crystal, theory, V/N [Å³ per atom], expt.
bixbyite dysprosium sesquioxide, r²SCAN, 14.9, volume 15.01 Å³/atom (diffraction)
1T-platinum disulphide, HSEsol, 19.8, volume 18.26 Å³/atom (diffraction)